Calculated properties

We ran HSE06@PBE on the (100) surface of Al2SeS (Pmn21) (7.5 Å film) and found that its theoretical Eg (direct) is 2.073 eV.
When the (010) surface of ordered AlP₀.₄As₀.₆ (Cm, no. 8) (5.9 Å thin film) is calculated with HSE03, the theoretical bandgap energy is 0.7 eV.
When Mn₃Fe₃Sb₂P (P6̄, no. 174) is calculated with revTPSS, the electronic density of states near the Fermi level (within about 0.4 eV) is 0.569 states/eV per atom, the degree of spin polarisation around EF is -15.55 % and the largest local magnetic moment (spin contribution) is 3.194 μB.
We ran PBEsol on the (100) surface of Ta₂W₂CN₃ (Imm2, no. 44) (7.3 Å thin film) and found that its workfunction is 4.7 eV.
We ran LDA on Ni substituting for Ag (Ni_Ag) in AuAgSb (P4/nmm, no. 129) (substitution level 1/8) and found that its electronic density of states near the Fermi level (within about 0.4 eV) is 0.345 states/eV per atom.
When the (110) surface of rock-salt CrN (Fm-3m) (4.3 Å film) is calculated with PBE+D2 (remark: not the ground state), the electronic density of states near the Fermi level (within about 0.2 eV) is 0.706 states/eV per atom, the degree of spin polarisation around EF is 55.18 % and the largest local magnetic moment (spin contribution) is 1.963 μB.
When a two-dimensional (2D) nanosheet of TaWS₄ (Pmma, no. 51) (2-layer) is calculated with PBE+D3(BJ), the electronic density of states near the Fermi level (within about 0.2 eV) is 0.424 states/eV per atom.
When the (001) surface of WTiIr₂O₈ (Immm, no. 71) (9.8 Å thin film) is calculated with r2SCAN, the electronic density of states near the Fermi level (within about 0.2 eV) is 0.272 states/eV per atom.
We ran LDA on the (001) surface of scheelite-type CaZnF₄ (11.2 Å thin film) and found that its theoretical Eg (direct) is 4.707 eV.
We ran PET-OMat-S (machine-learned potential) on Ge5STe4 (Cm) (remark: without LO-TO splitting) and found that its top zone-centre optical mode is 237 cm^-1.
We ran r2SCAN on the (110) surface of CsRbFCl (P4mm, no. 99) (9.5 Å thin film) and found that its IP is 5.9 eV.
We ran PBEsol on ordered PtAl₁.₅Ga₀.₅ (Pn3̄m, no. 224) and found that its mean atomic volume is 17 Å³ per atom.
We ran PBE on FeNi3B2 (Fmm2) and found that its mean atomic volume is 9 Å³ per atom.
We ran vdW-DF2 on Bi substituting for Zr (Bi_Zr) in ZrTi₂N₃ (P3̄m1, no. 164) (substitution level 1/4) and found that its electronic density of states near the Fermi level (within about 0.4 eV) is 0.391 states/eV per atom.
We ran PBE+D3 on the (112̄0) surface of AuCd (P6̄m2, no. 187) (9.1 Å thin film) (remark: doubtful: it includes the strain energy of another functional's geometry) and found that its specific surface energy is 1.2 J m⁻².
When the (001) surface of beta-TaNO (P21/c) (7.7 Å film) is calculated with PBE0@PBE, the theoretical Eg (direct) is 3.874 eV. Experiment gives bulk TaNO (P21/c) a smallest direct gap of 2.67 eV (powder, optical).
We ran PBEsol on Ge substituting for Sn (Ge_Sn) in ordered Mg₁.₅Zn₀.₅SnO₄ (R3̄m, no. 166) (substitution level 1/4) and found that its lattice constant a is 6.043 Å, its length of lattice vector c is 14.69 Å, its ⟨d⟩ from the doped site to its 4 NNs is 1.807 Å and its relative change in mean atomic volume is -2.555 %.
We ran rVV10 on Fe substituting for Al (site 4 of 4) in Al4P3Sb (R3m) (1 in 16) and found that its electronic density of states near the Fermi level (within about 0.4 eV) is 0.168 states/eV per atom, its degree of spin polarisation around EF is -31.55 %, its net μ_spin per cell is 4.076 μB and its largest local magnetic moment (spin contribution) is 3.015 μB.
We ran PBEsol on LiSiTaO₅ (C2/c, no. 15) and found that its mass density is 5.104 g/cm^3, its mean nearest-neighbor separation is 1.746 Å, its lattice constant a is 7.440 Å, its unit-cell edge length b is 7.970 Å, its length of lattice vector c is 7.438 Å and its cell angle beta (conventional cell) is 119.2 °.
We ran r2SCAN on N substituting for O (N_O) (site 8 of 8) in ordered Hf₀.₇₅Zr₀.₂₅O₂ (P1, no. 1) (substitution level 1/16) (remark: doubtful: it includes the strain energy of another functional's geometry) and found that its substitution energy is 5.3 eV.
When the (101) surface of Ni₂B (I4/mcm, no. 140) (4.9 Å thin film) is calculated with PBE, the mean nearest-neighbor separation is 2.046 Å, the separation of the film's two opposite outermost atomic planes is 3.540 Å and the separation of the closest pair of atoms is 2.044 Å.
We ran vdW-DF-cx on a neutral Zn-site vacancy (V_Zn) in PbZnO₂ (P4/nmm, no. 129) (periodic cell with 32 atoms) (remark: doubtful: the moment doesn't fit the electron count, so bands are partly filled on this k-mesh) and found that its net μ_spin per cell is 0.800 μB and its largest local magnetic moment (spin contribution) is 0.084 μB.
We ran HSE06@PBE on a thin (101̄0)-oriented layer of InAs (≈8 Å thick, As → N substitution at the outermost As sites) and found that its theoretical Eg (direct) is 0.900 eV.
When Cd₂MgZn₃O₆ (P1, no. 1) is calculated with r2SCAN, the mass density is 5.646 g/cm^3, the mean nearest-neighbor separation is 2.003 Å, the lattice constant a is 5.813 Å, the unit-cell edge length b is 5.817 Å, the length of lattice vector c is 6.376 Å and the average distance d_avg from Zn to the 4 nearest atoms is 1.996 Å.